First-principles data

Ga₆S₂OSe₆ (Imm2); GW (G₀W₀@r2SCAN); calculated minimum direct band gap 3.092 eV
ordered Rb₀.₅K₀.₅Br₀.₅I₀.₅ (P4/mmm), biaxially strained by -1.6% in the (110) plane; PBE0@PBE; calculated minimum direct band gap 5.952 eV
Xe (P6₃/mmc), 1.5 GPa; HSE06+D3; calculated minimum direct band gap 7.498 eV; Hill shear modulus 3.61 GPa; modulus of elasticity (Hill average) 9.57 GPa; elastic stiffness constant C11 14.35 GPa; elastic stiffness constant C12 7.75 GPa; elastic stiffness constant C13 5.22 GPa [experiment: Xe (solid, Fm-3m) at ambient pressure: band gap 9.3 eV (55 K)]
Pb₇SnSe₈ (Fm3̄m); r2SCAN-L; calculated minimum direct band gap 0.279 eV
β-As2Te3 (R-3m); r2SCAN+D4; calculated minimum direct band gap 0.316 eV [experiment: As2Te3 (C2/m): band gap 1.0 eV (298 K)]
Ga4AlP5 (I-4m2), at 3 GPa; DFT-LDA; calculated minimum direct band gap 1.380 eV
Cs₂BaGe₂Te₄ (C2/m); HSE06 hybrid DFT; calculated minimum direct band gap 1.182 eV
Ru₃OsTe₄Se₄ (C2/m); TASK (remark: doubtful: the gap is so narrow that the bands may be crossed or inverted); calculated minimum direct band gap 0.388 eV
C₂H₂N₄O₁₂ (P2₁/c); DD-RSH-CAM; calculated minimum direct band gap 9.410 eV
N (C2/c), 6 GPa; r2SCAN+D3(BJ); calculated minimum direct band gap 7.239 eV [experiment: N2 (Pa-3): optical gap 8.5 eV (film, 6 K, VUV absorption)]
scheelite-type HfGeO₄, biaxially strained by +2.4% in the (110) plane; HSE06 hybrid DFT; calculated minimum direct band gap 5.996 eV; median of the energy distribution of optical transitions 11.23 eV
In₂ZrI₆ (R3̄); HLE17; calculated minimum direct band gap 1.561 eV
SrLa₂SnO₆ (R3), biaxially strained by +2% in the (0001) plane; QSGW; calculated minimum direct band gap 6.380 eV
CdZn₆Se₇ (R3m), biaxially strained by -0.75% in the (0001) plane; DFT (PBEsol); calculated minimum direct band gap 0.824 eV
C₁₄H₈Te₂ (P2₁/c); HLE17; calculated minimum direct band gap 2.204 eV
BaMgAg2As2O8 (P-3), on the lattice of BaMgAg2V2O8; N12-SX; calculated minimum direct band gap 3.922 eV